Simulation summary

Task: estimate the GLLB-SC result for SnZnO2 (No. 99) (at 1.5 GPa).
Answer: theoretical smallest valence-to-conduction band gap at the same k-point 2.885 eV

Task: estimate the hybrid DFT (HSE06) result for ordered Ga0.5Al0.5P0.5Sb0.5 (No. 25) (remark: doubtful: the step to a band edge, which was taken from another method's bands, may not hold here).
Answer: theoretical smallest valence-to-conduction band gap at the same k-point 1.029 eV

Task: estimate the hybrid DFT (HSE06) result for Si3GeSn2 (No. 44).
Answer: theoretical smallest valence-to-conduction band gap at the same k-point 1.266 eV

Task: estimate the hybrid DFT (HSE06) result for ordered Zr0.5Ti0.5O2 (No. 65) (-0.8% isotropic strain within the (100) plane).
Answer: theoretical smallest valence-to-conduction band gap at the same k-point 3.819 eV
In the lab, unstrained Zr0.5Ti0.5O2 (alloy, Pbcn) shows a band gap of 3.65 eV (diffuse reflectance at room temperature).

Q: What does DFT (r2SCAN) give for NaLaZr2O6 (Cm)?
A: The theoretical smallest valence-to-conduction band gap at the same k-point is 4.178 eV.

Task: estimate the hybrid DFT (HSE06) result for Rb4TiPtBr12 (No. 164).
Answer: theoretical smallest valence-to-conduction band gap at the same k-point 2.446 eV

Task: estimate the DFT (r2SCAN) result for Pb2ZnI6 (No. 156) (using the Pb2CdI6 cell parameters).
Answer: theoretical smallest valence-to-conduction band gap at the same k-point 2.034 eV

Q: What does HSE06@PBE give for beta-tin nitride (No. 176)?
A: The theoretical smallest valence-to-conduction band gap at the same k-point is 1.317 eV.
In the lab, Sn3N4 (Fd-3m) shows a band gap of 1.6 eV (powder, soft X-ray absorption and emission spectroscopy).

Task: estimate the r2SCAN+rVV10 result for Sc5In2N7 (I4/mmm).
Answer: theoretical smallest valence-to-conduction band gap at the same k-point 0.591 eV

Q: What does GW (G0W0 from PBE) give for AlB3N4 (No. 25) (at 1.5 GPa)?
A: The theoretical smallest valence-to-conduction band gap at the same k-point is 4.230 eV.

Q: What does DFT (PBE) give for CsPbBr3 (Amm2)?
A: The theoretical smallest valence-to-conduction band gap at the same k-point is 1.534 eV.

Task: estimate the mBJ result for Sr3HfTi2O9 (P-3m1) (-1.5% biaxial strain in the (0001) plane).
Answer: theoretical smallest valence-to-conduction band gap at the same k-point 3.589 eV

Q: What does HSE06@PBE give for ordered Ca0.5Sr0.5ZrO3 (No. 123) (at 20 GPa)?
A: The theoretical smallest valence-to-conduction band gap at the same k-point is 5.633 eV.

Q: What does hybrid DFT (HSE06) give for ordered AlP0.75Sb0.25 (No. 38) (using the Al4P3As cell parameters)?
A: The theoretical smallest valence-to-conduction band gap at the same k-point is 1.017 eV.

Task: estimate the DFT-LDA result for ordered Sn0.75Si0.25C (No. 215) (-0.8% isotropic strain within the (001) plane).
Answer: theoretical smallest valence-to-conduction band gap at the same k-point 1.758 eV

Q: What does AM05 give for Sn2Ge2SeTe3 (Cm) (-0.8% uniaxial strain along [001])?
A: The theoretical smallest valence-to-conduction band gap at the same k-point is 0.512 eV.

Task: estimate the HSE06@PBE result for ordered Ba0.5Ca0.5HfO3 (No. 25) (at 6 GPa).
Answer: theoretical smallest valence-to-conduction band gap at the same k-point 5.668 eV

Task: estimate the hybrid DFT (HSE06) result for YSc2InN4 (P4mm) (at 5 GPa).
Answer: theoretical smallest valence-to-conduction band gap at the same k-point 1.420 eV

Task: estimate the PBE0@PBE result for cubic lanthanum aluminate (+3% [110] uniaxial strain).
Answer: theoretical smallest valence-to-conduction band gap at the same k-point 5.689 eV
Measurements on unstrained LaAlO3 (perovskite, R-3c) find a band gap of 5.6 eV.

Q: What does DFT (PBE) give for HT-clinoenstatite magnesium metasilicate (ε_biax = +1.5% in the (001) plane, all other strains zero)?
A: The theoretical smallest valence-to-conduction band gap at the same k-point is 4.619 eV.
In experiments on unstrained MgSiO3 (enstatite, Pbca), the band gap is 8.8 eV (300 K, normal-incidence specular reflectance).

Q: What does HSE06@PBE give for AlGe2TaO6 (No. 123) (at 20 GPa)?
A: The theoretical smallest valence-to-conduction band gap at the same k-point is 2.285 eV.

Task: estimate the PBEsol0 result for wurtzite CdSe (P63mc) (-2% uniaxial strain along [0001]).
Answer: theoretical smallest valence-to-conduction band gap at the same k-point 1.953 eV
Experimentally, unstrained CdSe (wurtzite, P63mc) has a band gap of 1.73 eV.

Task: estimate the PW91 result for gallium nitride (No. 194).
Answer: theoretical smallest valence-to-conduction band gap at the same k-point 1.809 eV
As measured, GaN (2H, P63mc) has a band gap of 3.4 eV.

Task: estimate the hybrid DFT (HSE06) result for ordered Mg0.125Zn0.875O (No. 38).
Answer: theoretical smallest valence-to-conduction band gap at the same k-point 2.664 eV